{"compound": "tetragonal samarium iron germanide (SmFe2Ge2)", "space_group": "I4/mmm", "experiment": "band gap 0 eV (metallic, no gap)", "method": "r²SCAN+DMFT at 600 K with a fixed double counting", "remark": "4f levels left out", "T_vis of a 10 nm metal film from DMFT [%]": 29, "band gap in the paramagnetic state (DMFT optics) [eV]": 0.0, "∫σ_DMFT(ω)dω/∫σ_band(ω)dω for ħω below 0.5 eV [%]": 71, "α(5000 nm) from DMFT [per μm]": 22.2, "5000 nm optical reflectivity within DMFT [%]": 79, "α_sol (flat surface, DMFT) [%]": 48.6}
{"compound": "trigonal Hf2NbMn8Al intermetallic", "space_group": "P3m1", "method": "r²SCAN+DMFT at 600 K with a fixed double counting", "T_vis of a 10 nm metal film from DMFT [%]": 16, "band gap in the paramagnetic state (DMFT optics) [eV]": 0.0, "∫σ_DMFT(ω)dω/∫σ_band(ω)dω for ħω below 0.5 eV [%]": 87, "α(5000 nm) from DMFT [per μm]": 28.2, "5000 nm optical reflectivity within DMFT [%]": 84, "α_sol (flat surface, DMFT) [%]": 35.2}